DFT results

[PBE] Mg2SnSiO6 (space group R3): lowest optical phonon at the zone centre (negative if imaginary) = 188.7 cm⁻¹, mean electronic relative permittivity = 3.581, long-wavelength refractive index (mean over directions) = 1.892, birefringence (extraordinary less ordinary index) = -0.111
[WC] ZrHfO4 (space group P-4m2, no. 115): formation energy = -3.6 eV per atom
[PET-OMat-S (machine-learned potential)] WMoO6 (space group P4/mmm): volume = 14 Å³ per atom
[PBE] Y4HfZrO10 (space group Amm2, no. 38): longest distance from Y to its first shell of neighbours = 2.452 Å
[PBEsol] beta-Sn (space group I41/amd): density of states within about 0.2 eV of the Fermi level = 0.471 states/eV per atom, mean Fermi velocity = 12.85 10⁵ m/s
[PBEsol] Ag5CuSn2 (space group Pm, no. 6), +1% uniaxial strain along [100]: calculated band gap = 0.0 eV
[PBEsol] Hf2ZrSnO8 (space group C2/m, no. 12): calculated smallest direct gap = 2.457 eV
[EAM (force field)] Mo5Ag (space group P2/m): shear modulus (Hill average) = 99.10 GPa, Young's modulus (Hill average) = 256.1 GPa
[PBE] Mn2AlO4 (space group Imma, no. 74), +1.5% biaxial strain in the (001) plane (remark: doubtful: differences from other cells or methods may come from unequal k-meshes, smearings or other settings): largest spin moment on one atom = 3.563 μB
[PBEsol] TiVW2N2 (space group C2221, no. 20): density of states within about 0.4 eV of the Fermi level = 0.444 states/eV per atom
[SevenNet-l3i5 (machine-learned potential)] ZrPt3Si4 (space group Pm), +3% biaxial strain in the (001) plane: energy relative to the unstrained cell = 10.37 meV/atom, mean in-plane stress, positive in tension = 3.047 GPa
[AM05] Ru4Ge3C (space group R3, no. 146) (remark: doubtful: it includes the strain energy of another functional's geometry): formation energy = 0.1 eV per atom
[optB88-vdW] K2PdBr3Cl (space group Amm2, no. 38): formation energy = -1.5 eV per atom
[PBE] m-HfO2 (remark: doubtful): volume = 12 Å³ per atom [experimental value: volume 11.53 Å³/atom (diffraction)]
[r2SCAN] Ta4C3Si (space group P63/mmc): volume = 12 Å³ per atom
[r2SCAN] Fe3Co2Pd (space group P-3m1, no. 164): volume = 12 Å³ per atom
[PBE] Si2CGe (space group P-4m2, no. 115), -2% biaxial strain in the (001) plane: volume = 15 Å³ per atom
[MACE-MPA-0 (machine-learned potential)] MgAl (space group R-3m, no. 166): formation energy = 0.0 eV per atom
[TPSS] BaSrZr2O6 (space group Fm-3m, no. 225): mean electron effective mass = 0.47 electron masses
[PBE] WMo (space group Cmmm), +0.8% uniaxial strain along [001]: volume = 16 Å³ per atom
[r2SCAN] In3Al3N4P2 (space group P3m1, no. 156): volume = 16 Å³ per atom
[MEAM (force field)] Fe3Co2Ni7 (space group P-4m2, no. 115), +2.4% biaxial strain in the (001) plane: volume = 11 Å³ per atom
[PBEsol] Mn6In2CN (space group P4/mmm, no. 123), -1.5% biaxial strain in the (001) plane, other dimensions held (remark: doubtful): energy relative to the unstrained cell = 9.999 meV/atom
[LDA] Nb2CAs MAX phase, +0.75% biaxial strain in the (0001) plane: density of states within about 0.2 eV of the Fermi level = 0.342 states/eV per atom